Calculated properties

compound  space group  system  method  remark  result  experimental value
VSe  P63/mmc  -  GGA-PBEsol  -  near-Fermi-level density of states (DOS, window half-width ≈ 0.2 eV) 0.981 states/eV per atom; mean Fermi velocity ⟨vF⟩ 2.493 10⁵ m/s; spin polarization P close to the Fermi level 44.92 %; maximum spin magnetic moment on a single atom 1.762 μ_B; ΔE relative to the B1 phase -204.6 meV atom⁻¹  -
AgIn2Sr  P4/mmm, tetragonal  -  GGA-PBEsol  -  near-Fermi-level density of states (DOS, window half-width ≈ 0.2 eV) 0.360 states/eV per atom; mean Fermi velocity ⟨vF⟩ 6.960 10⁵ m/s; G_VRH 19.84 GPa; Young's modulus (Voigt–Reuss–Hill average) 52.16 GPa; elastic stiffness coefficient c11 57.83 GPa; elastic stiffness coefficient c12 33.07 GPa  -
NbTaAs2P2  Cm, monoclinic  -  B3LYP  doubtful: the step to a band edge, which was taken from another method's bands, may not hold here  computed minimum vertical band gap 0.783 eV  -
Re3B  Cmcm, orthorhombic  (001) plane strained biaxially by -0.75%  r²SCAN  -  cell volume per atom 12 A^3/atom  unstrained Re3B (Cmcm): volume 12.21 Å³/atom (diffraction)
SnPbCa2O6  P4/mmm, tetragonal  -  GGA-PBEsol  -  formation energy per atom -1.9 eV/atom  -
ZrS2  P-3m1, trigonal  -  vdW-DF-C09  -  compression modulus 44 GPa  bulk modulus 32.7 GPa (powder, synchrotron XRD without pressure medium)
NbWCN  Pmm2  -4.5% biaxial strain in the (010) plane  WC  -  near-Fermi-level density of states (DOS, window half-width ≈ 0.2 eV) 0.134 states/eV per atom  -
LaScAl2O6  P-3m1  -  r²SCAN  -  hole eff. mass (directional harmonic avg.) 1.739 m0  -
HfS2  -  freestanding sheet  HSEsol  -  valence band maximum below the vacuum level 7.0 eV  -
GaInNSb  Pmn21, orthorhombic  -  GGA-PBEsol  -  computed energy gap 0.0 eV  -
GaTe  -  freestanding sheet, keeping the GaSe lattice  r²SCAN  -  valence band maximum below the vacuum level 4.7 eV  -
ZrHf2S3Se3  P3m1, trigonal  -  r2SCAN+D3(BJ)  -  electron band mass 0.49 m0  -
GaInSeTe  Ima2, orthorhombic  (001) plane strained biaxially by -2.4%  r²SCAN  -  computed minimum vertical band gap 0.579 eV  -
GaCuSSe  I212121, orthorhombic  -  GGA-PBE  -  cell volume per atom 21 A^3/atom  -
LuLaO3  P3m1, trigonal  keeping the LaScO3 lattice  GGA-PBEsol  -  elastic stiffness coefficient c33 190.1 GPa; elastic stiffness coefficient c44 86.89 GPa; Poisson's ratio (Hill) 0.371; aggregate compressional wave velocity VP 5.164 km s⁻¹; transverse wave speed cT in a polycrystalline solid 2.338 km s⁻¹; Debye temperature from elastic constants 329.1 K  -
α-NaN3  -  under an applied pressure of 4.5 GPa  GGA-PBEsol  -  computed minimum vertical band gap 4.625 eV  -